Computed values

We ran LDA on alpha-As₂Te₃ (remark: without LO-TO splitting) and found that its highest phonon wavenumber at q = 0 (without LO–TO splitting) is 193 cm^-1. In the lab, it shows a highest zone-centre phonon of 200 cm⁻¹ (alpha, monoclinic, powder, 300 K, Raman spectroscopy).
We ran Stillinger-Weber (force field) on cadmium zinc selenide (CdZn₃Se₄) (R3m, No. 160) (remark: without LO-TO splitting) and found that its highest phonon wavenumber at q = 0 (without LO–TO splitting) is 329 cm^-1.
We ran PET-MAD-S 1.6 (machine-learned potential) on wurtzite GaN (P6₃mc, No. 186) (remark: without LO-TO splitting) and found that its highest phonon wavenumber at q = 0 (without LO–TO splitting) is 683 cm^-1. Experimentally, GaN (P63mc) has a highest zone-centre phonon of 692 cm⁻¹ (300 K, inelastic x-ray scattering).
When lead aluminum niobium oxide (Pb₂AlNbO₆) (I4/m, No. 87) is calculated with optPBE-vdW (remark: without LO-TO splitting), the highest phonon wavenumber at q = 0 (without LO–TO splitting) is 777 cm^-1.
We ran SevenNet-l3i5 (machine-learned potential) on gamma-TiCu (P4/nmm, No. 129) (remark: without LO-TO splitting) and found that its highest phonon wavenumber at q = 0 (without LO–TO splitting) is 288 cm^-1.
We ran HSE06 on AlInAsBi (Pmm2, No. 25) (using the AlInSbBi cell parameters) (remark: without LO-TO splitting) and found that its highest phonon wavenumber at q = 0 (without LO–TO splitting) is 284 cm^-1.
We ran PBEsol on Ni2RhAl (P4/mmm) (on the lattice of Pt2RhAl) (remark: without LO-TO splitting) and found that its highest phonon wavenumber at q = 0 (without LO–TO splitting) is 205 cm^-1.
When KRb₄CuO₂Se (P4/mmm, No. 123) is calculated with MACE-MPA-0 (machine-learned potential) (remark: without LO-TO splitting), the highest phonon wavenumber at q = 0 (without LO–TO splitting) is 622 cm^-1.
We ran PBEsol on tin oxide (Sn₂O₃) (P2₁/c, No. 14) (using the Pb₂O₃ cell parameters) (remark: without LO-TO splitting) and found that its highest phonon wavenumber at q = 0 (without LO–TO splitting) is 553 cm^-1.
When GeSiO₄ (I4̄, No. 82) is calculated with PBEsol (remark: without LO-TO splitting), the highest phonon wavenumber at q = 0 (without LO–TO splitting) is 997 cm^-1.
When intermetallic Ca₂PtCu₃ (R3̄m, No. 166) is calculated with PBEsol (remark: without LO-TO splitting), the highest phonon wavenumber at q = 0 (without LO–TO splitting) is 228 cm^-1.
We ran HSEsol on intermetallic LaAu₂Sn₂ (I4/mmm, No. 139) (remark: without LO-TO splitting) and found that its highest phonon wavenumber at q = 0 (without LO–TO splitting) is 206 cm^-1.
When intermetallic HfIn₆ (Fm3̄m, No. 225) is calculated with PBEsol (remark: without LO-TO splitting), the highest phonon wavenumber at q = 0 (without LO–TO splitting) is 164 cm^-1.
When c-BN is calculated with PBEsol (remark: without LO-TO splitting), the highest phonon wavenumber at q = 0 (without LO–TO splitting) is 1046 cm^-1. In the lab, it shows a highest zone-centre phonon of 1054 cm⁻¹.
When Sr₂Ru₄Si₃Ge (Amm2, No. 38) (pressurized to 10 GPa) is calculated with PBEsol (remark: without LO-TO splitting), the highest phonon wavenumber at q = 0 (without LO–TO splitting) is 428 cm^-1.
When Sc₂AsSe (Pmmn, No. 59) is calculated with PBEsol (remark: without LO-TO splitting), the highest phonon wavenumber at q = 0 (without LO–TO splitting) is 274 cm^-1.